tetragonal Nb-Ru-Al compound NbRu$_2$Al (P4/mmm) by PET-MAD-S 1.6 (machine-learned potential) → ΔE$_f$ -0.63 eV atom⁻¹
orthorhombic Ta$_2$O$_5$ (ditantalum pentoxide) (Cmmm) by HSE06@PBE → calculated minimum direct band gap 4.561 eV; vs measured: Ta2O5 (Amm2): band gap = 4.0 eV (powder, diffuse reflectance)
monoclinic ordered KCl$_{0.8}$I$_{0.2}$ (C2/m), neutral native K interstitial, 30 atoms per supercell by DFT (PBEsol) (remark: doubtful: the moment doesn't fit the electron count, so bands are partly filled on this k-mesh) → net magnetic moment of the simulation cell (spin only) 0.556 μ_B, highest spin moment of any atom 0.011 μ_B
HfZr2TiN4 (P4/mmm), neutral Zr vacancy, 32-atom cell by r2SCAN meta-GGA → avg. 1NN radial relaxation around the defect (+ outward, − inward) 0.034 Å, maximum host-atom displacement 0.112 Å
GaAl2As3 (P3m1), neutral Ga vacancy (site 1 of 2), 36-atom cell, from the pure elements by PET-OMat-S (machine-learned potential) → E$_{form}$ 3.16 eV
rocksalt sodium bromide (Fm$\bar{3}$m), (1 1 0) face, 8.4 Å thick layer by HSE06 hybrid DFT → calculated minimum direct band gap 4.878 eV; vs measured: bulk NaBr (NaCl structure, Fm-3m): band gap = 7.5 eV (approximate value)
rhombohedral tin silicide (Sn$_3$Si$_4$) (R3m), Si-site Al (site 1 of 8), with 12.5% aluminum by vdW-DF-cx → density of states within about 0.4 eV of the Fermi energy 0.216 states/eV per atom
AlAs (aluminium arsenide), (110) slab, roughly 14 angstroms thick by DFT (PBE) → E$_{vac}$ − E$_{CBM}$ 4.37 eV
rocksalt lead monoselenide, neutral Se-on-Pb antisite, 32 atoms per supercell by DFT (PBE) (remark: doubtful) → net magnetic moment of the simulation cell (spin only) 0.189 μ_B, highest spin moment of any atom 0.061 μ_B
c-boron monophosphide, (1 1 0) face, 8.0 Å thick layer by WC → ionisation energy 5.67 eV
hexagonal Au-Cu compound AuCu$_3$ (P$\bar{6}$m2) by EAM (force field) → G$_H$ 22.36 GPa, VRH-averaged elastic modulus E 63.35 GPa, elastic stiffness c11 149.7 GPa, elastic stiffness c12 122.9 GPa, elastic stiffness c13 96.29 GPa, elastic stiffness c33 218.9 GPa; vs measured: AuCu3 (fcc, Fm-3m): Young's modulus = 114.74 GPa (polycrystal)
tetragonal cobalt iridium silicide (CoIrSi$_4$) (P4/mmm) by DFT (PBE) → a-axis length 3.844 Å, cell parameter along the c axis 5.750 Å, density 7.102 g/cm3, average nearest-neighbor distance 2.352 Å, smallest interatomic separation 2.327 Å
Co2Cu (P2/m) by DFT (PBEsol) → density of states within about 0.4 eV of the Fermi energy 1.119 states/eV per atom, near-E$_F$ spin polarization -67.30 %, highest spin moment of any atom 1.673 μ_B
orthorhombic ordered Sn$_{0.75}$Si$_{0.25}$ (Fmm2) by DFT (PBEsol) (remark: doubtful: it includes the strain energy of another functional's geometry) → enthalpy of mixing ΔH$_{mix}$ with respect to pure I4/mmm silicon and I4/mmm tin 82.34 meV atom⁻¹
monoclinic GeSSe (Pc) by PET-OMAD-S+D3(BJ) (machine-learned potential) → atomic volume 22.8 Å3/atom
monoclinic AgCCd$_2$Cl (Pm), Ag-site Hg, sublattice concentration 1/6 by DFT-LDA (remark: doubtful: it includes the strain energy of another functional's geometry) → substitution energy 0.30 eV
orthorhombic potassium lithium arsenide (K$_2$LiAs) (Cmcm) by PET-OMat-S (machine-learned potential) → atomic volume 31.1 Å3/atom
tetragonal As$_2$OSr$_4$ (I4/mmm), As-site Te, sublattice concentration 1/10 by r2SCAN meta-GGA → substitution energy 0.19 eV
GeSi7 (R3), neutral Si-on-Ge antisite, 32-atom cell by GFN1-xTB (tight binding) → density of states within about 0.4 eV of the Fermi energy 0.227 states/eV per atom
trigonal C$_2$SiTi (P3m1) by r2SCAN meta-GGA → a-axis length 3.188 Å, cell parameter along the c axis 21.29 Å
monoclinic Co$_2$GeNi$_2$Si (Pm) by DFT (PBE) → ΔE$_f$ -0.35 eV atom⁻¹
PdSe2 (Pa-3), (100) surface, 12.4 Å film by PW91 (remark: doubtful: it includes the strain energy of another functional's geometry) → surface energy γ 0.23 J/m^2
In2Si2O7 (C2/m) by HSE06@PBE → calculated E$_{gap}$ 4.70 eV
orthorhombic AlAsGaP (Pmm2), neutral As-on-Al antisite (site 3 of 3), pure-element reservoirs, 24-atom supercell by SevenNet-l3i5 (machine-learned potential) → E$_{form}$ 1.80 eV